Computed values

scheelite-type hafnium germanate
functional: PBEsol
calculated largest eigenvalue gap in the neighborhood of the Fermi level: 3.982 eV
calculated HOMO-LUMO gap: 3.982 eV

Sn3SiO8 [Cmmm]
functional: HSE06@PBE
calculated largest eigenvalue gap in the neighborhood of the Fermi level: 2.723 eV
calculated HOMO-LUMO gap: 2.723 eV

monoclinic ordered Ge0.25Si0.75O2 [P2/m], point defect V_O (q = 0) (site 4 of 4), simulation box of 48 atoms
functional: HSE06@PBE
calculated largest eigenvalue gap in the neighborhood of the Fermi level: 3.681 eV
calculated HOMO-LUMO gap: 3.681 eV

cubic germanium nitride [I-43d], point defect F_i (q = 0), simulation box of 28 atoms
functional: mBJ
calculated largest eigenvalue gap in the neighborhood of the Fermi level: 2.499 eV
calculated HOMO-LUMO gap: 0.000 eV

trigonal Li5CuCl6 [P3m1], point defect Cd_Li (site 2 of 5), sublattice concentration 1/15
functional: PBE
remark: doubtful
calculated largest eigenvalue gap in the neighborhood of the Fermi level: 0.782 eV

orthorhombic ordered W0.5Mo0.5Se2 [Pmmn], point defect W_Mo (q = 0), simulation box of 24 atoms
functional: r2SCAN+rVV10
calculated largest eigenvalue gap in the neighborhood of the Fermi level: 1.014 eV
calculated HOMO-LUMO gap: 1.014 eV
lab value: W0.5Mo0.5Se2 (monolayer, P63/mmc): optical gap 1.57 eV (monolayer, 300 K, photoluminescence)

cubic ordered BeTe0.25Se0.75 [P-43m]
functional: WC
calculated largest eigenvalue gap in the neighborhood of the Fermi level: 1.913 eV
calculated HOMO-LUMO gap: 1.913 eV

orthorhombic ordered Mg0.2Cd0.2Zn0.6Se [Imm2], point defect V_Se (q = 0) (site 2 of 5), simulation box of 30 atoms
functional: HSE06@PBE
calculated largest eigenvalue gap in the neighborhood of the Fermi level: 2.096 eV
calculated HOMO-LUMO gap: 2.096 eV

trigonal TiSnS4 [P-3m1]
functional: PBE0
calculated largest eigenvalue gap in the neighborhood of the Fermi level: 1.734 eV
calculated HOMO-LUMO gap: 1.734 eV

trigonal SnPtS2Se2 [P3m1], point defect Nb_Sn, sublattice concentration 1/4
functional: r2SCAN0
calculated largest eigenvalue gap in the neighborhood of the Fermi level: 0.355 eV
calculated HOMO-LUMO gap: 0.000 eV

K3TaO8 [I-42m, tetragonal], rubidium incorporated on the potassium sublattice (4-fold site), 1 in 6
functional: LDA
calculated largest eigenvalue gap in the neighborhood of the Fermi level: 3.051 eV
calculated HOMO-LUMO gap: 3.051 eV

HgP4 [P21/c]
functional: PBEsol
remark: doubtful: it relaxed to a cell whose proportions differ from the given one's by over 8%
calculated largest eigenvalue gap in the neighborhood of the Fermi level: 0.448 eV
calculated HOMO-LUMO gap: 0.448 eV

SrMgSe2 [R-3m], neutral Se vacancy, under -1.5% of biaxial strain in the (0001) plane ({111} on the underlying cubic axes), 28-atom cell
functional: PBE+D3(BJ)
calculated largest eigenvalue gap in the neighborhood of the Fermi level: 1.123 eV
calculated HOMO-LUMO gap: 0.677 eV

Sc2GaN3 [P-3m1], In substituting for Sc, 1 in 8
functional: PBEsol
calculated largest eigenvalue gap in the neighborhood of the Fermi level: 1.090 eV
calculated HOMO-LUMO gap: 1.090 eV

monoclinic CuGaSiO4 [Cc]
functional: PBEsol0
calculated largest eigenvalue gap in the neighborhood of the Fermi level: 2.509 eV
calculated HOMO-LUMO gap: 2.509 eV

Hf3ZrO8 [P-4m2]
functional: HSE06
calculated largest eigenvalue gap in the neighborhood of the Fermi level: 6.064 eV
calculated HOMO-LUMO gap: 6.064 eV